chalcopyrite AgAlSe2 (I-42d), -1.5% biaxial strain in the (110) plane by PBE => volume 25 A^3/atom; vs experimental value: unstrained AgAlSe2 (I-42d): volume = 23.83 Å³/atom (diffraction)
Ag$_2$Sb (R$\bar{3}$m) by PBEsol => calculated density 9.375 g/cm^3, average nearest-neighbor distance ⟨d$_{NN}$⟩ 2.863 Å, lattice parameter a 3.181 Å, c-axis length 20.46 Å, average Sb-site bond length (12 nearest neighbors) 3.082 Å
CdZnO$_2$ (Pmc2$_1$) by PBEsol => volume 14 A^3/atom
Al2B3N4P (Cm), at 1.5 GPa by rev-vdW-DF2 => longest B bond length in the first coordination shell 1.406 Å, dilatation ΔV/V -2.210 %
LaSi (lanthanum monosilicide) (Cmcm) by PBEsol => lowest ω$_{opt}$(Γ) (< 0 if imaginary) 110.2 cm⁻¹
CdZn2Se3 (P3m1) by PBE => bulk modulus B 51 GPa
InAgP$_2$O$_6$ (C2) by PBE+D3(BJ) => formation energy from the elements -1.5 eV atom⁻¹
LiMnPO$_4$ (lithium manganese phosphate) (I$\bar{4}$) by PET-OMat-S (machine-learned potential) => relative energy E$_{rel}$ (reference: Pnma structure) 16.31 meV per atom